MACE-MPA-0 (machine-learned potential) predicts that ordered Mg0.5Cd0.5Ga0.5Al1.5O4 [R3m] has a formation energy of -2.63 eV/atom.

PBE0+D4 gives CuAlCl4 [P2/m] a computed smallest direct gap of 4.394 eV. In the lab, CuAlCl4 (P-42c) shows an optical gap of 4.39 eV (powder, diffuse reflectance).

r2SCAN0 gives AlLaFe2O6 [R3] a computed band gap of 4.89 eV.

PET-MAD-S 1.6 (machine-learned potential) gives an isolated sheet of ZrPI (+2% biaxial strain in its plane) an energy relative to the unstrained cell of 7.853 meV/atom and a mean in-plane stress, positive in tension of 1.359 N/m.

LDA gives W4As3Te2I3 [Pm] (on the lattice of W4As3Te2Br3) a density of states within about 0.4 eV of the Fermi level of 0.482 states/eV per atom.

PBEsol predicts that Ni [Fm-3m] has a density of states within about 0.2 eV of the Fermi level of 1.663 states/eV per atom, a mean Fermi velocity of 2.837 10⁵ m/s, a spin polarisation near the Fermi level of -79.29 %, a shear modulus (Hill average) of 106.2 GPa, a Young's modulus (Hill average) of 275.6 GPa and an elastic constant C11 of 315.7 GPa. In the lab, it shows a shear modulus of 78 GPa (approximate), a Young's modulus of 200 GPa (fcc) and a C11 of 248.1 GPa (single crystal, 300 K).

r2SCAN predicts that Ruddlesden–Popper KLaTiO4 (+0.8% biaxial strain in the (001) plane) has a mean electron effective mass of 0.88 m_e.

PBE gives Sr2RuSnO6 [I4/m] (remark: not the ground state) a density of states within about 0.2 eV of the Fermi level of 0.390 states/eV per atom and a spin polarisation near the Fermi level of -99.78 %.

PET-OMat-S (machine-learned potential) predicts that Au2Sb [P4/nmm] has a volume of 21.3 Å³/atom.

PBEsol gives Fe3CoPt2 [P3m1] (remark: doubtful: the run may have ended in a false, metastable or unconverged electronic or spin state) a net magnetic moment of 1.27 μB/atom.

PBE predicts that FePt [Pm-3m] (remark: not the ground state) has a density of 14.59 g/cm³, a mean distance to the nearest neighbour of 2.647 Å, a lattice constant a of 3.057 Å and a mean distance from the Pt site to its 8 nearest neighbours of 2.647 Å. As measured, FePt (P4/mmm) has a density of 15.5 g/cm³ (equiatomic permanent-magnet alloy).

PBEsol gives ordered Zn0.25Cd0.75Te [P-43m] a Poisson's ratio (Hill average) of 0.335, a longitudinal speed of sound in a polycrystal of 3.348 km/s, a transverse speed of sound in a polycrystal of 1.667 km/s and an elastic Debye temperature of 174.5 K.

PBEsol predicts that NbZrTiO6 [P3m1] (remark: doubtful: it includes the strain energy of another functional's geometry) has a formation energy of -2.95 eV/atom.

PBEsol predicts that CaHfNi4Si4 [C2/m] (-1% uniaxial strain along [100]) has a volume of 13.9 Å³/atom.

PBEsol predicts that AgAu3O2 [R-3m] has a volume of 17.3 Å³/atom.

HSE06@PBE predicts that MgZn2Te3 [P3m1] (-1.6% biaxial strain in the (11-20) plane) has a computed smallest direct gap of 2.117 eV.